First-principles data

MnRhGe (space group P-62m) was studied in r2SCAN, where its volume equals 14.8 Å³/atom. Experimentally, MnRhGe (Ima2) has a volume of 14.71 Å³/atom (diffraction).
Within r2SCAN, Rh₂CuSi (space group P4/mmm) is found to have a volume of 12.6 Å³/atom.
SrMgZn₃ (space group P4₂/mmc) was studied in r2SCAN, where its volume equals 21.8 Å³/atom.
Cs₂H₂As₂O₇ (space group C2/c) was studied in r2SCAN, where its volume equals 17.2 Å³/atom.
CaYNi2P2 (space group P-3m1) was studied in r2SCAN, where its volume equals 17.2 Å³/atom.
Within r2SCAN+rVV10, AgGeF₆ (space group C2/m) is found to have a volume of 13.5 Å³/atom.
Within r2SCAN, LaGa(PO₄)₂ (space group P-3) is found to have a volume of 11.8 Å³/atom.
SrPH (space group P2₁/m) was studied in r2SCAN, where its volume equals 21.0 Å³/atom.